Computed values

Task: estimate the DFT-HSE06 result for TmBiPo3 in #160 (remark: 4f levels left out).
Answer: computed minimum vertical gap between the valence and conduction bands 0.70 eV

Task: estimate the HSEsol result for the strontium hafnium vanadium oxide Sr24Hf3VO32 in #123.
Answer: crystal density 5.32 g/cm³ and E_compound − E_competing phases 35 meV atom⁻¹

Task: estimate the DFT-HSE06 result for the barium lanthanum titanium oxide BaLa4Ti4O15 in #158.
Answer: computed electronic band gap 4.54 eV
Experimentally, BaLa4Ti4O15 (P-3c1) has a band gap of 3.85 eV (powder, diffuse reflectance onset).

Task: estimate the DFT-r2SCAN result for the (100) facet of Mn-Pd compound Mn2Pd3 in #65.
Answer: vacuum work function 4.16 eV

Q: What does DFT-r2SCAN give for the (11-21) surface of Pr2CuGa3 in P6/mmm?
A: The surface energy per unit area is 1.13 J/m².

Task: estimate the DFT-r2SCAN result for Sn2GeO6 in P42/mnm.
Answer: average volume per atom 11.1 Å^3/atom

Task: estimate the DFT-r2SCAN result for the Zr-Mn-Ni compound ZrMn4Ni15 in #123.
Answer: elongation of the Wulff shape 1, flatness of the equilibrium crystal shape 1.06, Wulff-shape surface energy Σγ_hkl A_hkl/ΣA_hkl 2.25 J/m², E_f of a 5 nm nanoparticle -0.023 eV/atom and ECS sphericity 0.95

Task: estimate the DFT-r2SCAN result for FeSi-type RuSi in #198.
Answer: crystal density 8.24 g/cm³, E_compound − E_competing phases -77 meV atom⁻¹ and E_coh 6.14 eV/atom
Experiment gives it a density of 8.25 g/cm³ (FeSi type).

Q: What does HSE06+TS (on r2SCAN+rVV10's structures) give for 4H-NbSe2 in #187 (scheme: MBD-FI, parts: layers)?
A: The HSE06+TS exfoliation energy is 32.3 meV/Å^2.

Task: estimate the DFT-r2SCAN result for the (101) facet of tantalum tungsten boride TaWB in #63.
Answer: surface energy per unit area 2.97 J/m²

Task: estimate the r2SCAN+rVV10 result for the mercury beryllium sulfide Hg3BeS4 in #121.
Answer: average volume per atom 22.1 Å^3/atom

Q: What does DFT-r2SCAN give for the zirconium tantalum carbide Zr4Ta2C5 in #12?
A: The bulk modulus B is 221 GPa.